r2SCAN gives Sr$_2$PtH$_4$ (I4/mmm) a calculated band gap of 1.30 eV.
HISS predicts that ordered Sc$_{0.25}$In$_{0.25}$Al$_{0.5}$N (C2/m) has a calculated band gap of 3.89 eV.
HSE12 gives ordered AgInZrTe$_{0.5}$Se$_{2.5}$ (Pm) a calculated band gap of 1.05 eV.
GLLB-SC predicts that SnBr2 (C2/m) (at 8 GPa) has a calculated band gap of 1.69 eV. Experiment gives SnBr2 (Pnma) at ambient pressure a band gap of 3.4 eV.
HSE06 gives CaHfN2 (I-42d) a calculated band gap of 3.54 eV.
DD-r²SCANH predicts that CaMgS$_2$ (R-3m) has a calculated band gap of 4.33 eV.
r²SCAN+SOC predicts that Ir2CuAl (Fm-3m) has a calculated band gap of 0.00 eV.
optB88-vdW gives rhombohedral GeTe ([0001]–[1-100] shear strain: +1.5%) a calculated band gap of 0.70 eV. When unstrained GeTe (distorted rock salt, R3m) is measured, the band gap is 0.6 eV.
HSE12s gives tetragonal SrCuO$_2$ a calculated band gap of 0.00 eV. Experimentally, SrCuO2 (phase not stated) has an optical gap of 1.8 eV.
PBE0 predicts that ordered Cd$_{0.5}$Zn$_{0.5}$S$_{0.75}$Te$_{0.25}$ (P3m1) has a calculated band gap of 1.06 eV.
evGW0@r²SCAN predicts that half-Heusler TiPtGe (F-43m) (+3% (110) biaxial strain, out-of-plane dimension fixed) has a calculated band gap of 1.17 eV.
HSE06 gives Ge$_3$S$_5$Se (Cm) (+3% (001) biaxial strain, out-of-plane dimension fixed) a calculated band gap of 1.05 eV.
WC gives NiAs-type MgS (P6$_3$/mmc) a calculated band gap of 3.37 eV.
MS-PBEl predicts that NiAs-type CrTe (P6$_3$/mmc) has a calculated band gap of 0.00 eV. Experimentally, CrTe (P63/mmc) has a band gap of 0 eV (B8_1 (NiAs type), metallic, no gap).
PBEsol predicts that YZrPtPd (F-43m) has a calculated band gap of 0.00 eV.
r2SCAN predicts that Sr$_2$InO$_4$ (I4/mmm) has a calculated band gap of 0.00 eV.
LDA gives Mo6IrCu (P4/mmm) a calculated band gap of 0.00 eV.
HSE06 predicts that tetragonal CsSrCl$_3$ has a calculated band gap of 6.47 eV.
optB88-vdW predicts that Sr2PbO4-type Cd$_2$SnO$_4$ has a calculated band gap of 0.60 eV.
LDA gives Tl3VSe4 (I-43m) a calculated band gap of 1.45 eV.
HSE06 predicts that orthorhombic SrPbO$_3$ (Pnma) has a calculated band gap of 1.40 eV. Measurements on SrPbO3 (Pnma) find a band gap of 1.76 eV (optical).
DD-r²SCANH predicts that Mg$_3$STe$_2$ (P-3m1) (+2% (10-10) biaxial strain, out-of-plane dimension fixed) has a calculated band gap of 1.49 eV.
r²SCAN+D3(BJ)-ATM predicts that GaAl$_2$N$_3$ (Imm2) has a calculated band gap of 3.87 eV. Measurements on GaAl2N3 (alloy, P63mc) find a band gap of 4.87 eV (film, optical transmittance and reflectance).
r²SCAN0 gives MgYScHfO6 (R3) a calculated band gap of 7.49 eV.
r²SCAN+SOC gives Pb$_2$SnSe$_2$Te (P-3m1) (+4.5% (10-10) biaxial strain, out-of-plane dimension fixed) a calculated band gap of 0.00 eV.
r²SCAN+SOC gives MoTi3N4 (Pmmm) a calculated band gap of 0.00 eV.
PBEsol predicts that rhombohedral BaTiO$_3$ (ε$_{biax}$ = +1.6% in the (0001) plane) has a calculated band gap of 2.42 eV. In the lab, unstrained BaTiO3 (P4mm) shows a band gap of 3.25 eV.
HSE06 gives Rb$_2$AgSb (Cmcm) a calculated band gap of 1.77 eV.
DD-r²SCANH gives Ba3ZrSn2O9 (P-3m1) a calculated band gap of 5.57 eV.
CAM-B3LYP gives LiLuS$_2$ (R-3m) a calculated band gap of 5.70 eV.
HSEsol+SOC predicts that Mg$_4$PdAg$_2$ (R-3m) has a calculated band gap of 0.00 eV.
HSE06 predicts that NaCu$_2$Ag$_3$Cl$_6$ (C2) has a calculated band gap of 2.40 eV.